Calculated properties

Task: estimate the revPBE+D3 result for delafossite silver indium oxide (space group R-3m, no. 166).
Answer: formation energy from the elements -1.0 eV/atom

Q: What does PBEsol give for LiBaB9O15 (space group R-3c)?
A: The formation energy from the elements is -2.6 eV/atom.

Task: estimate the PBE result for orthorhombic CaMgSi (calcium magnesium silicide) (space group Pnma, no. 62).
Answer: formation energy from the elements -0.4 eV/atom

Measurements on NiZr (Cmcm) find a = 3.262, b = 9.972, c = 4.103 Å (orthorhombic Cmcm, 300 K, powder XRD, on the paper's own axes).
Task: estimate the MS2 result for CrB-type NiZr.
Answer: a-axis length 3.272 Å, cell length b 9.944 Å and unit-cell edge length c 4.022 Å

When Bi2Mo3O12 (P21/c) is measured, the static permittivity is 19 (ceramic, at microwave frequency).
Q: What does PBE+D3 give for alpha-dibismuth trimolybdenum dodecaoxide (remark: D3 may have made this false; it relaxed far from the starting structure)?
A: The static dielectric constant is 29.

Measurements on CuN3 (I41/a) find a formation enthalpy of 0.7288 eV/atom.
Task: estimate the vdW-DF-cx result for tetragonal CuN3 (copper(I) azide) (space group I41/a, no. 88).
Answer: formation energy from the elements 0.6 eV/atom

Experimentally, Cd4I3P2 (Pbca) has a volume of 28.83 Å³/atom (diffraction).
Q: What does r2SCAN+D4 give for orthorhombic Cd4I3P2 (space group Pbca, no. 61)?
A: The volume is 29 Å3/atom.

Experiment gives Ba2Cl2Cu3O4 (I4/mmm) an ordered moment of 0.61 μB (for Cu, the larger of two copper sites' nearly equal moments, at 5 K, by neutron diffraction, on a powder).
Q: What does r2SCAN+rVV10 give for tetragonal Ba2Cl2Cu3O4 (space group I4/mmm, no. 139)?
A: The site-resolved spin magnetic moment of Cu is 0.63 Bohr magnetons.

Experiment gives Y2Ti2O7 (Fd-3m) a C11 of 329.5 GPa (single crystal, resonant ultrasound spectroscopy).
Q: What does RPBE give for pyrochlore yttrium dititanate?
A: The isotropic shear modulus is 93.0 GPa, the Young's modulus (isotropic average) is 237 GPa, the isotropic Poisson's ratio is 0.272, the elastic tensor component C11 is 316 GPa, the elastic tensor component C12 is 102 GPa and the elastic tensor component C13 is 102 GPa.

In experiments on AuSc (Pm-3m), the volume is 19.14 Å³/atom (diffraction).
Task: estimate the rVV10 result for CsCl-type AuSc.
Answer: volume 20 Å3/atom

In the lab, Br2CuO2Sr2 (I4/mmm) shows a = 3.991, c = 17.136 Å (single crystal, single-crystal X-ray diffraction).
Q: What does LDA give for tetragonal Br2CuO2Sr2 (space group I4/mmm, no. 139)?
A: The a-axis length is 3.900 Å and the unit-cell edge length c is 16.756 Å.

When Nd2Te3 (phase not stated) is measured, the formation enthalpy is -190 kcal/mol (298 K).
Task: estimate the r2SCAN, corrected for spin-orbit coupling result for orthorhombic Nd2Te3 (neodymium(III) telluride) (space group Pnma, no. 62).
Answer: formation energy from the elements -1.7 eV/atom